scheelite-type CaMoO4 (I41/a): calculated and measured properties

Young's modulus. Calculations give 99 GPa with PBE0, 105 GPa with r2SCAN, 95.44 GPa with PBEsol, 109 GPa with r2SCAN+D3, 87.8 GPa with PBE, 112 GPa with LAK, 83 GPa with BLYP, 98.7 GPa with SCAN, 90.6 GPa with AM05, 101 GPa with vdW-DF3-opt2, 101 GPa with LDA, 102 GPa with PET-MAD-S 1.6 (machine-learned potential), 99.8 GPa with rev-vdW-DF2 and 97.8 GPa with HSE06. In the lab it is 103 GPa.

C44. Calculations give 29.04 GPa with PET-OMat-S (machine-learned potential), 33 GPa with PBEsol, 35.8 GPa with optB88-vdW, 35.6 GPa with vdW-DF3-opt2, 34.2 GPa with PBE0, 36.4 GPa with HSEsol, 39.8 GPa with LAK, 30.2 GPa with BEEF-vdW, 36.1 GPa with rVV10, 35.7 GPa with LDA, 39.1 GPa with r2SCAN+rVV10, 37.69 GPa with r2SCAN, 33.8 GPa with HSE06 and 30.1 GPa with PBE. Experiment gives 36.9 GPa (tetragonal 4/m, single crystal) and 36.8 GPa (powellite, single crystal, 298 K).

Longitudinal speed of sound. Calculations give 5.596 km/s with vdW-DF-cx, 5.719 km/s with rVV10, 5.656 km/s with vdW-DF3-opt1, 5.659 km/s with PET-MAD-S 1.6 (machine-learned potential), 5.434 km/s with PET-OMAD-S (machine-learned potential), 5.735 km/s with r2SCAN, 5.293 km/s with PET-OMat-S (machine-learned potential) and 5.498 km/s with PBEsol. In the lab it is 5.601 km/s (tetragonal, single crystal, 298 K, Hill average of single-crystal constants, adiabatic, ultrasonic pulse) and 5.634 km/s (293 K, Hill average from single-crystal elastic constants).

C66. Calculations give 42.4 GPa with PBE+D3, 39.7 GPa with B3LYP, 28.6 GPa with RPBE, 46.1 GPa with r2SCAN, 30.5 GPa with revPBE, 44.2 GPa with optB88-vdW, 42.6 GPa with PBE0, 40.5 GPa with PBEsol, 42.1 GPa with HSE06, 43.5 GPa with SCAN, 41.7 GPa with LDA, 34.1 GPa with BLYP, 37 GPa with PBE+U and 36.9 GPa with PBE. In the lab it is 45.1 GPa (single crystal), 45 GPa (tetragonal 4/m, single crystal) and 46.1 GPa (single crystal, 293 K).

Volume. Calculations give 13.6 Å³/atom with SevenNet-l3i5 (machine-learned potential), 12.16 Å³/atom with LDA, 12.41 Å³/atom with PET-OMAD-S+D3(BJ) (machine-learned potential), 13.6 Å³/atom with CHGNet 0.3.0 (machine-learned potential), 13.47 Å³/atom with PBE, 13.08 Å³/atom with PBE0, 13.11 Å³/atom with HSE06, 12.77 Å³/atom with r2SCAN+D3, 13.47 Å³/atom with PBE+U, 12.95 Å³/atom with r2SCAN+U, 12.78 Å³/atom with r2SCAN0, 12.97 Å³/atom with PBEsol, at 300 K with vibrations, on the crystal relaxed again in that, 12.82 Å³/atom with r2SCAN+D3(BJ)-ATM and 12.99 Å³/atom with rev-vdW-DF2. In the lab it is 12.98 Å³/atom (diffraction).

Thermal expansion at 300 K. Calculations give 14.44 10⁻⁶/K with PET-OMAD-S (machine-learned potential), 12.48 10⁻⁶/K with PBEsol and 11.64 10⁻⁶/K with r2SCAN. Experiment gives 15.9 10⁻⁶/K (scheelite, polycrystal, 298 to 1123 K, dilatometry).

Density. Calculations give 4.34 g/cm³ with r2SCAN+rVV10, 4.23 g/cm³ with PBE0, 4.27 g/cm³ with r2SCAN+U, 4.27 g/cm³ with r2SCAN, 4.29 g/cm³ with r2SCANh, 4.19 g/cm³ with rVV10, 4.22 g/cm³ with HSE06, 4.329 g/cm³ with PBEsol and 4.11 g/cm³ with PBE. Experiment gives 4.255 g/cm³ (single crystal, 298 K), 4.34 g/cm³ (powellite, average specific gravity of natural samples), 4.23 g/cm³ (powellite, specific gravity of mineral) and 4.256 g/cm³ (scheelite, 298 K, X-ray diffraction).

C12. Calculations give 81.2 GPa with LDA, 52.9 GPa with vdW-DF2, 51.9 GPa with PBE, 57.4 GPa with PBE0, 56.6 GPa with revPBE+D3, 66.17 GPa with PET-OMAD-S (machine-learned potential), 63.7 GPa with MS2, 55.77 GPa with PET-OMat-S (machine-learned potential), 65.41 GPa with PBEsol, 41 GPa with revPBE, 61.1 GPa with revTPSS, 56.1 GPa with HSE06, 66.06 GPa with r2SCAN and 65.1 GPa with vdW-DF3-opt2. Measurements give 66.4 GPa (single crystal).

C33. Calculations give 129 GPa with SCAN, 133.6 GPa with r2SCAN, 128.5 GPa with PET-MAD-S 1.6 (machine-learned potential), 133.1 GPa with vdW-DF3-opt1, 140 GPa with r2SCAN+rVV10, 145 GPa with LDA, 94.1 GPa with revPBE, 122 GPa with PBE0, 104 GPa with BLYP, 110 GPa with PBE, 126.8 GPa with PBEsol, 116 GPa with revPBE+D3, 136 GPa with r2SCAN+D4 and 120 GPa with HSE06. Experiment gives 126 GPa (single crystal, 293 K), 126.5 GPa (single crystal), 128.2 GPa (tetragonal, single crystal, 298 K) and 125.86 GPa (single crystal).

Shear modulus. Calculations give 39.1 GPa with vdW-DF3-opt2, 33.9 GPa with PBE+U, 36.53 GPa with PBEsol, 41 GPa with r2SCAN, 38.5 GPa with MS2, 38.1 GPa with vdW-DF-cx, 35.17 GPa with PET-OMAD-S (machine-learned potential), 41.9 GPa with r2SCANh, 38.1 GPa with LDA, 37.7 GPa with PBE+D3, 31.93 GPa with PET-OMat-S (machine-learned potential), 37.9 GPa with HSE06, 39.25 GPa with vdW-DF3-opt1 and 38.4 GPa with PBE0. Measurements give 39.84 GPa (293 K, Hill average from single-crystal elastic constants).